When NbZrN$_{2}$ (#141) is calculated with PBE, the electronic density of states at the Fermi level N(E$_{F}$) is 0.430 states/eV per atom.
When VCu$_{3}$I$_{6}$O$_{18}$ (#2) is calculated with PBE+U, the unit cell dimension a is 6.799 angstrom, the lattice parameter b is 6.955 angstrom and the unit-cell edge length c is 9.900 angstrom.
We ran LDA on a sheet of GeSb2Se4 (-1% biaxial strain in its plane) (remark: doubtful) and found that its E$_{vac}$ − E$_{VBM}$ is 5.78 eV.
We ran PBEsol on V3InN4 (Pm-3m) (remark: not the ground state) and found that its volume is 9.7 Å^3/atom.
We ran PBE on CuRu$_{2}$ (#123) and found that its theoretical density is 9.454 g/cc, its mean nearest-neighbour distance is 2.495 angstrom, its unit cell dimension a is 4.317 angstrom, its unit-cell edge length c is 2.504 angstrom and its mean distance between the ruthenium site and the 4 closest atoms is 2.495 angstrom.
When nitratine (NaNO$_{3}$) (#167) (at 6 GPa) is calculated with PBE, the volumetric change is -14.66 %.
We ran PBEsol on Ni$_{2}$La$_{3}$ (#148) and found that its ΔH$_{f}$ is -0.24 eV/atom.
We ran PBEsol on Bi$_{2}$In$_{2}$Ni$_{3}$ (#12) (under biaxial strain of +1.2% in the (010) plane) and found that its volume is 19.2 Å^3/atom.
When tetragonal TiPbO$_{3}$ (#99) (+1.6% [110] uniaxial strain, lateral dimensions fixed) is calculated with HSEsol, the computed smallest valence-to-conduction band gap at the same k-point is 3.494 eV.
We ran PET-OMAD-S (machine-learned potential) on AlInPAs (#25) (remark: without LO-TO splitting) and found that its highest-frequency Γ mode without LO–TO splitting is 397 1/cm.
When CuSbCl$_{2}$I$_{2}$ (#156) is calculated with PBE+D3(BJ), the unit cell dimension a is 4.146 angstrom, the unit-cell edge length c is 11.22 angstrom, the theoretical density is 5.072 g/cc, the mean nearest-neighbour distance is 2.804 angstrom and the maximum first-shell bond length around copper is 2.818 angstrom.
As measured, TiN (Fm-3m) has a volume of 9.51 Å³/atom (diffraction). We ran PBE on TiN (#187) and found that its volume is 9.9 Å^3/atom.
When Nb$_{4}$Mo$_{2}$C$_{3}$N$_{3}$ (#156) is calculated with MACE-MPA-0 (machine-learned potential), the volume is 10.8 Å^3/atom.
When WMo2 (P-3m1) (+3% uniaxial strain along [0001]) is calculated with r²SCAN, the volume is 16.0 Å^3/atom.
When TaNb$_{2}$TiC$_{4}$ (#10) (uniaxial strain ε = +3.6% along [010]) is calculated with r²SCAN, the average DOS within approximately ±0.2 eV of the Fermi level is 0.340 states/eV per atom, the energy difference ΔE with respect to the unstrained lattice is 21.10 meV/atom and the uniaxial stress σ (positive in tension) is 16.35 GPa.
We ran PBEsol+SOC on ZnCdO$_{2}$ (#115) (under biaxial strain of +0.5% in the (100) plane) and found that its volume is 13.8 Å^3/atom.
When B4 MgO (shear strain of +3% between the [11$\bar{2}$0] and [1$\bar{1}$00] directions) is calculated with PBE, the energy difference ΔE with respect to the unstrained lattice is 1.670 meV/atom and the shear stress τ is 1.404 GPa.
In the lab, ScN (Fm-3m) shows a bulk modulus of 221 GPa (powder, synchrotron XRD in a diamond anvil cell to 53.9 GPa). When h-ScN (P63/mmc) (started as wurtzite) is calculated with PBEsol, the bulk modulus B is 172 GPa.
When BaMnPbBi (Imm2) (+3.6% uniaxial strain along [001], other dimensions held) is calculated with PBEsol, the magnetic moment per atom is 0.01 μ_B/atom.
When SnSi$_{3}$C$_{4}$ (#215) (at 8 GPa) is calculated with r²SCAN, the computed smallest valence-to-conduction band gap at the same k-point is 2.130 eV.
As measured, unstrained SiC (phase not stated) has a hole mass of 1 m_e. When 21R-SiC (#160) (+2% biaxial strain parallel to (0001), zero out-of-plane strain) is calculated with PBEsol, the reciprocal of the direction-averaged inverse hole effective mass is 0.500 mₑ, the energy difference ΔE with respect to the unstrained lattice is 14.88 meV/atom and the average in-plane normal stress (+ tensile, − compressive) is 11.11 GPa.
When Cu$_{2}$Ni$_{3}$Co$_{2}$ (#8) (uniaxial strain ε = -1.6% along [001]) is calculated with PBEsol, the magnetic moment per atom is 0.68 μ_B/atom.
We ran PBEsol on In$_{4}$SbAlN$_{6}$ (#156) (at the lattice parameters of In$_{4}$GaAlN$_{6}$) and found that its average DOS within approximately ±0.4 eV of the Fermi level is 0.166 states/eV per atom.
We ran r²SCAN on a sheet of ZrTe2I2 and found that its mean nearest-neighbour distance is 2.858 angstrom, its thickness between the outermost atoms is 4.737 angstrom, its unit cell dimension a is 7.492 angstrom, its lattice parameter b is 13.50 angstrom and its mean distance between the zirconium site and the 8 closest atoms is 3.018 angstrom.
When TaMoN2 (P-6m2) is calculated with RPBE, the average DOS within approximately ±0.2 eV of the Fermi level is 0.409 states/eV per atom.
We ran PBEsol on NiPdPt$_{2}$Si$_{4}$ (#6) and found that its average DOS within approximately ±0.2 eV of the Fermi level is 0.281 states/eV per atom.
When InGaPAs (P3m1) (+0.75% uniaxial strain along [0001]) is calculated with PBEsol, the volume is 24.1 Å^3/atom.
When BiHg$_{2}$Br (#166) (at 2 GPa) is calculated with LDA, the average DOS within approximately ±0.2 eV of the Fermi level is 0.427 states/eV per atom and the ⟨v$_{F}$⟩ is 7.051 10⁵ m/s.
We ran MACE-MPA-0 (machine-learned potential) on PtRhCo$_{2}$ (#156) (remark: without LO-TO splitting) and found that its highest-frequency Γ mode without LO–TO splitting is 251 1/cm.
When TaTiGe$_{2}$ (#25) (under biaxial strain of -2% in the (100) plane) is calculated with SCAN, the computed electronic band gap is 0.00 eV.
As measured, AlAg2Li (Fm-3m) has a volume of 15.74 Å³/atom (diffraction). When AlAg$_{2}$Li (#123) is calculated with PBE, the volume is 16.0 Å^3/atom.
When CdI2-type HfSe$_{2}$ is calculated with PBE+D3(BJ), the volume is 24.2 Å^3/atom.